- TbNi10Si2 (space group P4/nmm, No. 129): r2SCAN volume 11.7 Å³ per atom [experiment: volume 12.06 Å³/atom (diffraction)]
- ZrNi4Ru (space group F-43m): r2SCAN volume 12.7 Å³ per atom
- K5HF4 (space group C2/m, No. 12): r2SCAN volume 19.4 Å³ per atom
- La3GaGe (space group Pmmn, No. 59): r2SCAN volume 29.3 Å³ per atom
- LuNi (space group Pnma, No. 62): r2SCAN volume 18.4 Å³ per atom
- FeNiPt (space group Cc, No. 9): r2SCAN volume 12.8 Å³ per atom
- Mg11Rh4In9 (space group Cmmm, No. 65): r2SCAN volume 19.9 Å³ per atom
- Ta2MnPd9 (space group P4/mmm): r2SCAN volume 15.1 Å³ per atom